Simulation summary

Co3NbLi4O8 (R-3m)
functional: PBE+U
net magnetic moment: 0.6 μB/atom

SnInCu6 (P4/mmm)
functional: MACE-MPA-0 (machine-learned potential)
volume: 14 Å³/atom

ScBN2 (P3m1)
functional: DFT-PBEsol
computed smallest direct gap: 1.959 eV

ordered Sn0.5Ge1.5SiN4 (Imm2), (001) in-plane biaxial strain of -1%
functional: DFT-PBEsol
mean electron effective mass: 0.32 m_e

zinc chloride (R-3m), at the lattice parameters of NiCl2
functional: DFT (LDA)
remark: without LO-TO splitting
highest zone-center phonon frequency: 292 cm-1

ordered W0.25Mo0.75S0.25Se1.75, 2D form, under an in-plane biaxial strain of +1%
functional: DFT-PBE
mean electron effective mass: 0.46 m_e

Au5Cu3 (I4/mmm), uniaxial [110] strain of -1.6%
functional: DFT-PBEsol
volume: 15 Å³/atom

Pb2HfSnO6 (P4/mmm), at 5 GPa
functional: DFT-r2SCAN
computed smallest direct gap: 3.035 eV

HfGeSi2O8 (Immm)
functional: PBEsol+U
computed band gap: 2.3 eV

Au2FeMn (Pmmm)
functional: PET-OMat-S (machine-learned potential)
remark: doubtful: it relaxed to a cell whose proportions differ from the given one's by over 8%
shear modulus (Hill average): 38.24 GPa
Young's modulus (Hill average): 104.0 GPa
highest zone-centre vibration of the computed cell: 214.5 cm⁻¹

ordered CdS0.4Se0.4Te0.2 (I-4m2), uniaxial [001] strain of -1.5%
functional: PET-OMat-S (machine-learned potential)
volume: 29 Å³/atom

Mg3Sb2As2P2 (Cmm2), uniaxial [010] strain of -0.5%
functional: vdW-DF-cx
density of states within about 0.2 eV of the Fermi level: 0.234 states/eV per atom

ordered Cd0.5Zn0.5O (P3m1), (0001) in-plane biaxial strain of +0.75%
functional: DFT-PBEsol
computed band gap: 0.0 eV

BiScO2Te (I4mm), (110) in-plane biaxial strain of -1%
functional: GW (G₀W₀@PBE)
computed smallest direct gap: 2.410 eV

ordered GaP0.5As0.5 (R-3m)
functional: MACE-MPA-0 (machine-learned potential)
formation energy: -0.1 eV/atom

Nb5Zr (P2/m)
functional: ADP (force field)
shear modulus (Hill average): 47.27 GPa
Young's modulus (Hill average): 125.0 GPa

LiMoTa2 (Fm-3m), at the lattice parameters of Ta2MoZn
functional: DFT-PBEsol
remark: without LO-TO splitting
highest zone-center phonon frequency: 453 cm-1

ZrGe3O8 (C222), (100) in-plane biaxial strain of -3%
functional: PET-OMat-S (machine-learned potential)
energy relative to the unstrained cell: 15.63 meV/atom
mean in-plane stress, positive in tension: -7.232 GPa

In2GaP3 (P3m1)
functional: MACE-MPA-0 (machine-learned potential)
shear modulus (Hill average): 31.02 GPa
Young's modulus (Hill average): 80.85 GPa
elastic constant C11: 114.4 GPa
elastic constant C12: 47.25 GPa
elastic constant C13: 41.31 GPa
elastic constant C33: 128.4 GPa

HfTiMo2N4 (Pmm2)
functional: DFT-PBEsol
density of states within about 0.2 eV of the Fermi level: 0.285 states/eV per atom

VTaN2 (Imm2)
functional: DFT-r2SCAN
computed band gap: 0.0 eV

ordered Hf0.75Zr0.25O2 (Amm2), (100) in-plane biaxial strain of +0.8%
functional: DFT-r2SCAN
computed smallest direct gap: 5.032 eV

NbHf2 (P-3m1)
functional: DFT-r2SCAN
density of states within about 0.2 eV of the Fermi level: 0.844 states/eV per atom

zinc-blende BP (F-43m), -1% uniaxial strain along [111]
functional: HSEsol
computed smallest direct gap: 4.220 eV
measured: BP (F-43m): smallest direct gap = 4.25 eV (film, photo- and electroreflectance)